Calculated properties

## awaruite (Ni3Fe)
DFT-LDA results
density of states within about 0.2 eV of the Fermi level: 0.821 states/eV per atom
spin polarisation near the Fermi level: -60.13 %
largest spin moment on one atom: 2.757 μB
experimental value: ordered moment = 3.1 μB (single crystal, for Fe, 300 K, atomically ordered, neutron scattering)

## FeNbAs2Cl2 (P-6m2, hexagonal), (0001) biaxial strain, ε = +1%
vdW-DF-cx results
density of states within about 0.2 eV of the Fermi level: 0.587 states/eV per atom
spin polarisation near the Fermi level: 24.19 %
largest spin moment on one atom: 0.419 μB
mean in-plane stress, positive in tension: 1.302 GPa

## LaPd3B (Pm-3m, cubic), pressure: 16 GPa
DFT (PBE) results
density of states within about 0.2 eV of the Fermi level: 0.892 states/eV per atom

## LaGa2 (P6/mmm), +1% biaxial strain in the (0001) plane
r2SCAN meta-GGA results
density of states within about 0.2 eV of the Fermi level: 0.451 states/eV per atom
mean Fermi velocity: 5.224 10⁵ m/s
energy relative to the unstrained cell: 2.730 meV/atom
mean in-plane stress, positive in tension: 1.767 GPa

## TaCrMoC3 (P3m1, trigonal), (0001) biaxial strain, ε = -1%
r2SCAN meta-GGA results
density of states within about 0.2 eV of the Fermi level: 0.440 states/eV per atom
spin polarisation near the Fermi level: 13.67 %
largest spin moment on one atom: 2.016 μB

## TiNb (Cmmm, orthorhombic)
DFT (PBE) results
density of states within about 0.2 eV of the Fermi level: 1.726 states/eV per atom
mean Fermi velocity: 3.569 10⁵ m/s

## HfSnSe4 (P-4m2, tetragonal), pressure: 2 GPa
DFT (PBE) results
density of states within about 0.2 eV of the Fermi level: 0.202 states/eV per atom

## CrTiCN (P4/mmm)
DFT (PBEsol) results
remark: not the ground state
density of states within about 0.2 eV of the Fermi level: 0.625 states/eV per atom
mean Fermi velocity: 3.385 10⁵ m/s
spin polarisation near the Fermi level: 46.38 %
largest spin moment on one atom: 1.617 μB

## Nb2CAl (R-3m, rhombohedral)
LAK results
density of states within about 0.2 eV of the Fermi level: 0.561 states/eV per atom
mean Fermi velocity: 4.303 10⁵ m/s

## MnNiAl2 (P4/mmm)
r²SCAN+rVV10 results
density of states within about 0.2 eV of the Fermi level: 0.424 states/eV per atom
mean Fermi velocity: 4.832 10⁵ m/s
spin polarisation near the Fermi level: -4.69 %
largest spin moment on one atom: 2.437 μB

## silver antimony disulfide (Pmmm, orthorhombic), (001) biaxial strain, ε = +0.8%
DFT (PBEsol) results
density of states within about 0.2 eV of the Fermi level: 0.526 states/eV per atom
mean Fermi velocity: 5.365 10⁵ m/s
energy relative to the unstrained cell: 0.530 meV/atom
mean in-plane stress, positive in tension: 0.464 GPa

## Ti3MoSi3Ge (Pm)
DFT (PBEsol) results
remark: doubtful: it relaxed to a cell whose proportions differ from the given one's by over 8%
density of states within about 0.2 eV of the Fermi level: 0.583 states/eV per atom

## TaNb2 (Fmmm, orthorhombic), (001) biaxial strain, ε = -1.6%
DFT-LDA results
density of states within about 0.2 eV of the Fermi level: 1.467 states/eV per atom
mean Fermi velocity: 4.634 10⁵ m/s

## NaCl-type indium(II) telluride, pressure: 6 GPa
r2SCAN meta-GGA results
density of states within about 0.2 eV of the Fermi level: 0.409 states/eV per atom

## In2CuP (Cmcm, orthorhombic)
PBEsol+D3(BJ) results
remark: doubtful
density of states within about 0.2 eV of the Fermi level: 0.289 states/eV per atom

## BaCuGaP2 (I-4m2, tetragonal), +1% uniaxial deformation along [100], cell otherwise fixed
DFT (PBEsol) results
remark: doubtful
density of states within about 0.2 eV of the Fermi level: 0.117 states/eV per atom
uniaxial stress, positive in tension: 1.385 GPa

## Ti4CdAlC2 (P-6m2, hexagonal)
AM05 results
density of states within about 0.2 eV of the Fermi level: 0.510 states/eV per atom

## CoIr2 (P-3m1, trigonal), (0001) biaxial strain, ε = +1%
DFT-LDA results
density of states within about 0.2 eV of the Fermi level: 1.152 states/eV per atom
mean Fermi velocity: 4.475 10⁵ m/s
spin polarisation near the Fermi level: -13.53 %
largest spin moment on one atom: 1.309 μB

## ordered Mn2Ga0.5Al0.5B2 (Cmmm, orthorhombic), +2% biaxial strain in (010), no Poisson relaxation
DFT (PBEsol) results
density of states within about 0.2 eV of the Fermi level: 0.628 states/eV per atom
spin polarisation near the Fermi level: 42.85 %
largest spin moment on one atom: 0.450 μB
mean in-plane stress, positive in tension: 10.65 GPa

## NiPt (R-3m, rhombohedral), in the NiCu lattice
WC results
density of states within about 0.2 eV of the Fermi level: 1.347 states/eV per atom
mean Fermi velocity: 3.760 10⁵ m/s
spin polarisation near the Fermi level: -44.24 %
largest spin moment on one atom: 0.565 μB
experimental value: unstrained Ni0.5Pt0.5 (alloy, Fm-3m): ordered moment = 0.28 μB (for Ni, magnetic diffuse neutron scattering)

## Fe3Pb (Fm-3m, cubic)
DFT (PBE) results
density of states within about 0.2 eV of the Fermi level: 0.855 states/eV per atom
mean Fermi velocity: 3.313 10⁵ m/s
spin polarisation near the Fermi level: -43.03 %
largest spin moment on one atom: 2.619 μB

## OsPBi (Pmn21, orthorhombic)
r²SCAN+D3(BJ)+SOC results
remark: doubtful
density of states within about 0.2 eV of the Fermi level: 0.096 states/eV per atom

## Mg3Sb2P4 (P-43m, cubic)
r2SCAN meta-GGA results
density of states within about 0.2 eV of the Fermi level: 0.206 states/eV per atom

## PdPtSi (P-62m, hexagonal)
DFT (PBE) results
density of states within about 0.2 eV of the Fermi level: 0.182 states/eV per atom